DFT results

formula & space group & system & experimental value & functional & remark & mean atomic volume [Å³/atom] \\
\hline
tetragonal molybdenum monoboride & - & biaxial ε$_{∥}$ = -0.8%, (100) plane & unstrained MoB (I41/amd): volume = 10.23 Å³/atom (diffraction) & r2SCAN+rVV10+SOC & - & 10.1 \\
Mg$_{5}$InAl & P4/mmm, No. 123 & - & - & SCAN+rVV10 & - & 22.8 \\
InAl3N4 & Amm2 & -2.4% uniaxial strain along [100] & - & PBEsol & - & 11.5 \\
FeBe3 & P4/mmm & -1.6% uniaxial strain along [110] & - & MACE-MPA-0 (machine-learned potential) & not the ground state & 8.1 \\
AlClBr$_{2}$ & P1, No. 1 & - & - & rVV10 & doubtful: it relaxed to a cell whose proportions differ from the given one's by over 8% & 26.0 \\
LaAgSeTe & R$\bar{3}$m, No. 166 & - & - & r2SCANh & - & 29.8 \\
Rh2CdLi3 & Cmmm & - & - & r2SCAN+D3(BJ) & - & 14.1 \\
RhIr$_{2}$ & P$\bar{3}$m1, No. 164 & - & - & HSE06 & - & 13.8 \\
HgGeTe & P3m1, No. 156 & - & - & rVV10 & - & 30.2 \\
Ti$_{3}$TaNb$_{2}$Mn$_{3}$Ru$_{3}$ & Cmm2, No. 35 & - & - & HSE06 & - & 14.2 \\
molybdic anhydride & P4/ncc, No. 130 & - & MoO3 (Pnma): volume = 12.69 Å³/atom (diffraction) & rev-vdW-DF2 & - & 13.5 \\
BaSr2MgO & P4/mmm & - & - & WC & - & 29.9 \\